HSE06 gives BaCdAg2Zn [No. 22] a DOS near EF (about ±0.2 eV) of 0.433 states/eV per atom.
PET-MAD-S 1.6 (machine-learned potential) gives In5N2AsSb2 [No. 8] a lowest Γ-point phonon frequency excluding acoustic modes (imaginary reported as negative) of 44.51 1/cm.
HSE12 predicts that Ti2GeO [No. 160] has a mean atomic volume of 12.5 Å³/atom.
HSE06+D3(BJ) predicts that ZrSe2I2 [No. 12] has a calculated Eg of 1.74 eV.
PBEsol predicts that ScZnAg2 [No. 99] has a bulk resistivity × MFP, directional mean of 11.38 10⁻¹⁶ Ω m², a bulk resistivity × MFP, basal plane of 11.36 10⁻¹⁶ Ω m², a ρλ figure of merit for c-axis transport of 11.41 10⁻¹⁶ Ω m² and a VRH Poisson's ratio of 0.358.
LDA (VWN) predicts that CaAg5Mg [No. 119] has a DOS near EF (about ±0.2 eV) of 0.395 states/eV per atom.
PBEsol gives ZrGaAl2 [I4/mmm] (at 5 GPa) a DOS near EF (about ±0.2 eV) of 0.304 states/eV per atom and a Fermi velocity averaged over the Fermi surface of 6.701 10⁵ m/s.
MACE-MPA-0+D3(BJ) (machine-learned potential) predicts that AgAlSnS4 [No. 82] has a bulk elastic modulus of 37 GPa.
LDA predicts that Al2GeSe [No. 122] (+1% biaxial strain parallel to (001)) has a mean atomic volume of 23.4 Å³/atom.
PBEsol predicts that TaAg2Ga3 [No. 99] (constrained to the TaAg2Al3 lattice) has a lowest Γ-point phonon frequency excluding acoustic modes (imaginary reported as negative) of 24.16 1/cm.
r2SCAN predicts that MgZnSSe [Pmm2] (-1% biaxial strain in the (001) plane) has a lattice parameter a of 3.942 Å, a lattice parameter b of 3.976 Å, a unit cell dimension c of 5.747 Å, a calculated density of 3.700 g/cm³, an average distance from each atom to its closest neighbor of 2.405 Å and a minimum distance from Zn to its nearest neighbors of 2.367 Å.
r2SCAN gives argutite (GeO2) a calculated Eg of 2.51 eV. When it is measured, the band gap is 4.6 eV (rutile, single crystal, spectroscopic ellipsometry).
r2SCAN+D4 gives Cs2LaBiS4 [No. 10] a directionally averaged hole effective mass (harmonic mean) of 0.619 m_0.
HSE06 gives CuAuSn [No. 131] a calculated Eg of 0.00 eV.
HSE12s gives WPO4 [No. 38] a calculated Eg of 0.00 eV.
r2SCAN+D3(BJ) predicts that HgCd2ZnTe4 [No. 82] (remark: doubtful: it includes the strain energy of another functional's geometry) has a ΔEf of -0.43 eV per atom.
HSE06 predicts that SrMg2Pb2 [No. 139] has a calculated Eg of 0.00 eV.
r2SCAN predicts that GaZn2Ge [No. 160] has a calculated density of 6.328 g/cm³, a lattice parameter a of 4.023 Å, a unit cell dimension c of 15.34 Å and a mean bond length between the Zn site and its 7 nearest neighbours of 2.645 Å.
HSE06 gives Ge3Si2C3 [No. 42] a calculated Eg^dir of 1.100 eV.
PBEsol predicts that TiRuAl2 [No. 216] (remark: without LO-TO splitting) has an ω_max(Γ) of 381 1/cm.
PET-OMat-S (machine-learned potential) gives Pt3Au6Zn2Hg [Cmm2] a polycrystalline shear modulus in the Voigt-Reuss-Hill approximation of 21.74 GPa, a VRH Young's modulus of 61.89 GPa, a highest zone-center phonon frequency of the computed cell of 167.7 1/cm, an excess enthalpy over a mechanical mixture of P4mm PtAu2Zn and P4mm PtAu2Hg of 18.04 meV/atom, a VRH Poisson's ratio of 0.424 and a polycrystalline longitudinal sound velocity of 3.101 km s⁻¹.
HSE06+D3 gives GeH3Cl [No. 36] (under 4 GPa pressure) a lattice parameter a of 6.496 Å, a lattice parameter b of 5.131 Å, a unit cell dimension c of 7.745 Å, a calculated density of 2.859 g/cm³, an average distance from each atom to its closest neighbor of 1.646 Å and a mean bond length between the Ge site and its 3 nearest neighbours of 1.505 Å.
PBEsol predicts that Na4Cl3Br [Pm-3m] has a highest zone-center phonon frequency of the computed cell of 196.5 1/cm.
r2SCAN+D4 gives Rb4OSe [P4/mmm] a calculated Eg of 1.37 eV.